Computed values

At the DFT (PBEsol) level, NbRhSb (F$\bar{4}$3m) shows a V/N of 19.3 Å³ per atom.

According to DFT (PBEsol), Ti$_{2}$MoPd (Fm$\bar{3}$m) has a V/N of 15.0 Å³ per atom.

According to HSE06 hybrid DFT, Ba2AuN (R3m) has a V/N of 28.5 Å³ per atom.

According to r2SCAN+SOC, rubidium (I4/mmm) has a V/N of 94.9 Å³ per atom. In the lab, Rb (Im-3m) shows a volume of 88.23 Å³/atom (77 K, diffraction).

At the PET-OMat-S (machine-learned potential) level, TiInNi$_{2}$O$_{6}$ (R3) shows a V/N of 10.8 Å³ per atom.

At the r2SCAN+D3(BJ)-ATM level, Ti$_{2}$Mo$_{2}$Ru (I4/mmm) shows a V/N of 15.1 Å³ per atom.

At the SevenNet-0 (machine-learned potential) level, BiAl3O6 (bismuth aluminum oxide) (C2, #5) shows a V/N of 14.2 Å³ per atom.

According to HISS, Zr$_{3}$Ta$_{3}$Si$_{2}$Ge (P$\bar{6}$2m) has a V/N of 17.9 Å³ per atom.